Calculated properties

DFT-PBEsol run on orthorhombic FeCoB₂ (Pmn2₁), (010) biaxial strain, ε = -0.75% finished: a = 2.963 Å, b-axis length = 5.264 Å, c-axis lattice parameter = 3.894 Å, crystal density = 7.457 g/cm3, mean nearest-neighbour (NN) spacing = 1.944 Å, minimum first-shell coordination distance d_min of Co = 2.071 Å
DFT-PBE run on In3AlAs4 (Cm) finished: a = 14.21 Å, b-axis length = 4.285 Å, c-axis lattice parameter = 7.422 Å, crystal density = 5.009 g/cm3, mean nearest-neighbour (NN) spacing = 2.575 Å, β (conventional cell) = 100.0 degrees
DFT (LDA) run on SnSiGe2 (P3m1), +1% biaxial strain in the (0001) plane finished: a = 4.105 Å, c-axis lattice parameter = 6.725 Å, crystal density = 4.942 g/cm3, mean nearest-neighbour (NN) spacing = 2.483 Å, minimum first-shell coordination distance d_min of Si = 2.475 Å, distance from silicon to the furthest atom in its first coordination sphere = 2.584 Å
DFT-PBE run on monoclinic ordered Sn₀.₅Ge₀.₅Bi₂Te₄ (C2/m), (001) biaxial strain, ε = -1.5% finished: a = 26.89 Å, b-axis length = 4.343 Å, c-axis lattice parameter = 7.792 Å, crystal density = 7.522 g/cm3, mean nearest-neighbour (NN) spacing = 3.052 Å, minimum first-shell coordination distance d_min of Te = 3.000 Å
DFT-PBEsol run on SnGe4Se5 (Cm), -3% biaxial strain in the (001) plane finished: a = 6.680 Å, b-axis length = 19.33 Å, c-axis lattice parameter = 4.095 Å, crystal density = 5.990 g/cm3, mean nearest-neighbour (NN) spacing = 2.642 Å, minimum first-shell coordination distance d_min of Se = 2.624 Å
PBE+U run on monoclinic MgNiZn₈O₁₀ (Cm) finished: a = 5.702 Å, b-axis length = 3.279 Å, c-axis lattice parameter = 26.43 Å, β (conventional cell) = 90.70 degrees
PBE+D3(BJ) run on trigonal AlB₂As₃ (P3̄m1), external pressure of 1 GPa finished: a = 3.351 Å, c-axis lattice parameter = 19.62 Å, crystal density = 4.760 g/cm3, mean nearest-neighbour (NN) spacing = 2.076 Å, minimum first-shell coordination distance d_min of Al = 2.109 Å, distance from aluminum to the furthest atom in its first coordination sphere = 2.109 Å
DFT-PBEsol run on MnP-type FeAs (Pnma), +0.8% biaxial strain in the (001) plane finished: a = 5.426 Å, b-axis length = 3.245 Å, c-axis lattice parameter = 5.923 Å, crystal density = 8.330 g/cm3, mean nearest-neighbour (NN) spacing = 2.309 Å, minimum first-shell coordination distance d_min of As = 2.309 Å [lab value: FeAs (Pnma): a = 5.44, b = 3.371, c = 6.026 Å (diffraction, on the paper's own axes); unstrained FeAs (Pnma): density 7.83 g/cm³ (298 K)]
DFT-PBEsol run on orthorhombic Ta₃CN₂ (Amm2), uniaxial strain ∥ [100]: +1.6% finished: a = 2.959 Å, b-axis length = 9.127 Å, c-axis lattice parameter = 5.152 Å, crystal density = 13.91 g/cm3, mean nearest-neighbour (NN) spacing = 2.089 Å, minimum first-shell coordination distance d_min of Ta = 2.033 Å
PBE+D3(BJ) run on SbVC2 (R3m) finished: a = 3.272 Å, c-axis lattice parameter = 20.68 Å, crystal density = 5.113 g/cm3, mean nearest-neighbour (NN) spacing = 1.997 Å
DFT-PBE run on monoclinic ordered Sc₀.₁₂₅In₀.₈₇₅N (C2/m), uniaxial strain ∥ [001]: -2% finished: a = 21.77 Å, b-axis length = 3.340 Å, c-axis lattice parameter = 5.624 Å, crystal density = 7.829 g/cm3, mean nearest-neighbour (NN) spacing = 2.305 Å, minimum first-shell coordination distance d_min of N = 2.290 Å
rev-vdW-DF2 run on orthorhombic CrAlO₂Cl₂ (Pmm2), uniaxial strain ∥ [010]: -1.5% finished: a = 3.171 Å, b-axis length = 3.714 Å, c-axis lattice parameter = 7.774 Å, crystal density = 3.299 g/cm3, mean nearest-neighbour (NN) spacing = 2.047 Å, minimum first-shell coordination distance d_min of Cl = 2.314 Å